First-principles data

Cu2O3 in Fdd2, No. 43 by SCAN => volume 9.7 Å³ per atom
Co9Ta2Ti in P63/mmc, No. 194, ISPIN = 1 by DFT-r2SCAN => volume 11.5 Å³ per atom
F4Hf in I4/mmm, No. 139 by r2SCAN+rVV10 => volume 12.9 Å³ per atom [experiment: F4Hf (C2/c): volume 11.89 Å³/atom (diffraction)]
BaTa2Se4 in Pmm2 by r2SCAN+rVV10 => volume 24.7 Å³ per atom
BeNiScO4 in Pnma by r2SCAN+U => volume 9.6 Å³ per atom
TiPtPb in F-43m by DFT-r2SCAN => volume 20.8 Å³ per atom
AlSb3Sn3 in P3m1, No. 156 by r2SCAN+rVV10 => volume 29.6 Å³ per atom
Be3O4Sr in P-62c, No. 190 by r2SCANh => volume 10.1 Å³ per atom [experiment: volume 10.21 Å³/atom (diffraction)]
rock-salt CrSe in Fm-3m by DFT-r2SCAN => volume 18.8 Å³ per atom [experiment: CrSe (P63/mmc): volume 17.69 Å³/atom (diffraction)]
Ga3NbV4 in Cmmm, No. 65 by DFT-r2SCAN => volume 14.6 Å³ per atom
CaGePbSnTe4 in Pmmm, No. 47 by r2SCAN+rVV10 => volume 31.3 Å³ per atom
Co12N3Pd4 in I4/mmm, No. 139 by DFT-r2SCAN => volume 11.1 Å³ per atom
AlFe2GeRu4 in R-3m, No. 166 by DFT-r2SCAN => volume 13.2 Å³ per atom
NaCuCoSe2 in P3m1 by DFT-r2SCAN => volume 19.7 Å³ per atom
B4Fe4ThY in P4/mmm, No. 123, ISPIN = 1 by DFT-r2SCAN => volume 12.6 Å³ per atom
CaLaMgO6Ta in P-1, No. 2 by DFT-r2SCAN => volume 12.3 Å³ per atom
Heusler Ba2HgSn by r2SCAN+rVV10 => volume 36.7 Å³ per atom
NO2Ta2 in P21/m, No. 11, ISPIN = 1 by DFT-r2SCAN => volume 12.4 Å³ per atom
NiSi2O5 in P1 by r2SCAN+U => volume 14.2 Å³ per atom
B3LuO6 in Pca21, No. 29 by DFT-r2SCAN => volume 8.3 Å³ per atom
hcp Ru in P63/mmc, No. 194 by DFT-r2SCAN => volume 13.5 Å³ per atom [experiment: volume 13.55 Å³/atom (diffraction)]
B3Ga7 in P-3m1, No. 164 by DFT-r2SCAN => volume 14.8 Å³ per atom
Mg5TiO6 in P31m, no spin by DFT-r2SCAN => volume 9.4 Å³ per atom
Ga2O3 in Im-3m, No. 229 by DFT-r2SCAN => volume 10.9 Å³ per atom [experiment: Ga2O3 (C2/m): volume 10.44 Å³/atom (273 K, diffraction)]